First-principles data

wurtzite InSb [P6_3mc] was studied in DFT-LDA, where its volume per atom equals 33.7 Å³ per atom. As measured, InSb (F-43m) has a volume of 34.12 Å³/atom (diffraction).
Within DFT (PBE), ordered Ba0.5Sr0.5ZrO3 [P4/mmm] (uniaxially strained by +2.4% along [001]) is found to have an E_strain of 6.357 meV/atom and a uniaxial stress σ (positive in tension) of 5.741 GPa.
Within AM05, rock-salt ScN [Fm-3m] is found to have a DOS within ~0.2 eV of EF of 0.030 states/eV per atom, an isotropic shear modulus μ (Hill approximation) of 166.2 GPa, an aggregate Young's modulus Y (VRH) of 393.9 GPa, a C11 of 422.0 GPa, a C12 of 101.4 GPa and a C44 of 170.3 GPa.
Within SevenNet-0 (machine-learned potential), intermetallic TiTaRu2 [Fm-3m] (6 GPa) is found to have a volume per atom of 15.0 Å³ per atom.
scandium aluminum oxide (ScAlO3) [R3c] (2 GPa) was studied in MACE-MPA-0 (machine-learned potential), where its volume per atom equals 9.9 Å³ per atom. Experimentally, ScAlO3 (Pnma) at ambient pressure has a volume of 9.30 Å³/atom (diffraction).
Within DFT (PBE), AsMn2SbO6 [R3m] is found to have a magnetization M of 0.80 μ_B/atom.
Within PET-OMat-S (machine-learned potential), Al5BN3P3 [Cm] (6 GPa) is found to have a volume per atom of 13.4 Å³ per atom.
ordered MgGe0.5Si0.5O3 [R3] (under biaxial strain of -0.5% in the (0001) plane) was studied in DFT (PBE), where its CBM effective mass equals 0.41 m_0.
ordered Hf0.5Zr0.5O2 [Pc] (uniaxially strained by +1.5% along [001]) was studied in HSE06@PBE, where its computed band gap equals 5.74 eV.
HfZrTiSiO8 [I-4m2] (under biaxial strain of +0.8% in the (001) plane) was studied in DFT (PBE), where its strain perpendicular to the (001) plane equals -0.517 %.
indium sulfide (InS) [Fm-3m] (1 GPa) was studied in revTPSS, where its DOS within ~0.2 eV of EF equals 0.488 states/eV per atom.
yttrium niobium oxide (YNbO4) [P2/c] (initial space group Pc) was studied in mBJ, where its computed band gap equals 4.19 eV. Measurements on YNbO4 (C2/c) find a band gap of 4.1 eV.